Computed values

According to GW (G0W0 from PBE), ClISr [F-43m] has a calculated smallest direct gap of 6.322 eV.
According to PBEsol, rock-salt ZrN [Fm-3m] (+1% biaxial strain in the (001) plane) has a density of states within about 0.2 eV of the Fermi level of 0.333 states/eV per atom, a mean Fermi velocity of 10.12 10⁵ m/s, an energy relative to the unstrained cell of 4.619 meV/atom and a mean in-plane stress, positive in tension of 6.185 GPa.
At the PBEsol level, KYPdO3 [Imm2] shows a hole mass (harmonic mean over directions) of 1.971 m_e.
At the WC level, an atomically thin sheet of CdCl2 shows a calculated band gap of 4.01 eV.
At the PET-OMat-S (machine-learned potential) level, Ti2RuAl [P4/mmm] shows a formation energy of -0.50 eV per atom.
According to HSE06, magnesite (CMgO3) has a calculated band gap of 7.13 eV.
According to PET-OMat-S (machine-learned potential), PbBeS2 [I4/mcm] has a formation energy of -0.57 eV per atom.
At the MACE-MPA-0 (machine-learned potential) level, HfNbTi2O8 [Pmmm] (-2% biaxial strain in the (100) plane) shows an energy relative to the unstrained cell of 8.304 meV/atom and a mean in-plane stress, positive in tension of -5.860 GPa.
At the PBEsol level, As2CaGaLi [P3m1] (-3.6% biaxial strain in the (0001) plane, other dimensions held) shows a calculated band gap of 0.00 eV.
According to MACE-MPA-0+D3(BJ) (machine-learned potential), Na3AuO2 [R-3c] has a volume of 15.6 Å³ per atom. Experiment gives Na3AuO2 (P42/mnm) a volume of 17.97 Å³/atom (diffraction).
At the PBEsol level, CdO6SnTi2 [R3] shows a calculated band gap of 1.42 eV.
At the PBE level, Co2NiPdPt2 [C2/m] (-1% biaxial strain in the (001) plane) shows a volume of 13.2 Å³ per atom.
According to HSE06@PBE, CaRh2O4 [Fd-3m] (+3% uniaxial strain along [111]) has a calculated band gap of 2.81 eV.
According to PBEsol, zinc-blende SnC [F-43m] has a calculated band gap of 0.78 eV.
According to PBE, FePt4Ni3 [P4mm] has a density of states within about 0.2 eV of the Fermi level of 1.185 states/eV per atom, a spin polarisation near the Fermi level of -50.30 % and a largest spin moment on one atom of 3.081 μB.
At the PBEsol level, O2Ti [P2_1/c] (on the lattice of HfO2) (remark: doubtful: a control may not isolate what it is meant to, or may not be quite as described) shows a lowest optical phonon at the zone centre (negative if imaginary) of 17.67 cm⁻¹.
According to PBEsol, GeMgO6Sc2 [P2_1/c] (at 5 GPa) has a volume of 9.7 Å³ per atom.
At the r2SCAN level, SnPbS2 [Fd-3m] (remark: doubtful: it includes the strain energy of another functional's geometry) shows an energy relative to the P4/mmm order of -0.072 meV/atom.
According to r2SCAN, LiRh2Si2 [P4/mbm] has a volume of 13.4 Å³ per atom.
According to PBE, ordered Mg0.25Cd0.5Zn0.25S [I-4] (remark: without LO-TO splitting) has a highest zone-center phonon frequency of 339 cm⁻¹.
According to PET-OMat-S (machine-learned potential), CoPtSi2 [Pmm2] has a volume of 13.1 Å³ per atom.
According to r2SCAN, CuAu-ordered Ga2AsSb [P-4m2] (+1.2% biaxial strain in the (001) plane) has a volume of 26.1 Å³ per atom.
At the PBE level, Co2NiRh [Pmm2] shows a density of states within about 0.2 eV of the Fermi level of 1.027 states/eV per atom, a mean Fermi velocity of 2.736 10⁵ m/s, a spin polarisation near the Fermi level of -43.48 %, a largest spin moment on one atom of 1.841 μB, a Drude plasma energy (mean over directions) of 5.148 eV and a resistivity times mean free path, ρλ (mean over directions) of 7.589 10⁻¹⁶ Ω m².
According to PBE+U, AlFeO4Zn [Imma] has a formation energy of -2.38 eV per atom.
According to PBE+rVV10L, C3NZr4 [R-3m] has a density of states within about 0.2 eV of the Fermi level of 0.169 states/eV per atom.
According to r2SCAN, Fe2O3 [R-3c] (+1.5% biaxial strain in the (10-10) plane) has a density of states within about 0.2 eV of the Fermi level of 0.730 states/eV per atom, a spin polarisation near the Fermi level of -21.81 % and a largest spin moment on one atom of 3.261 μB. As measured, unstrained Fe2O3 (α, R-3c) has an ordered moment of 4.9 μB (for Fe).
At the PBE level, ordered CsBr0.5I0.5 [P4/mmm] (-1% biaxial strain in the (001) plane) shows a lowest optical phonon at the zone centre (negative if imaginary) of 31.59 cm⁻¹ and a mean electronic relative permittivity of 3.120.
According to PBE, thortveitite-type Mg2As2O7 [C2/m] (+3% biaxial strain in the (010) plane) has an energy relative to the unstrained cell of 11.18 meV/atom and a mean in-plane stress, positive in tension of 4.811 GPa.
According to PET-OMAD-S (machine-learned potential), CdHg2Se3 [Cm] has a shear modulus (Hill average) of 14.00 GPa and a Young's modulus (Hill average) of 38.44 GPa.
According to WC, BiGaO3 [R3c] (-2.25% biaxial strain in the (0001) plane) has a hole mass (harmonic mean over directions) of 1.570 m_e.
At the PBE level, Ba3HfTi2O9 [Cm] (remark: doubtful: it includes the strain energy of another functional's geometry) shows a formation energy of -3.19 eV per atom.
At the r2SCAN level, L12 Al3Lu shows a Poisson's ratio (Hill average) of 0.169, a longitudinal speed of sound in a polycrystal of 5.641 km/s, a transverse speed of sound in a polycrystal of 3.560 km/s and an elastic Debye temperature of 445.1 K.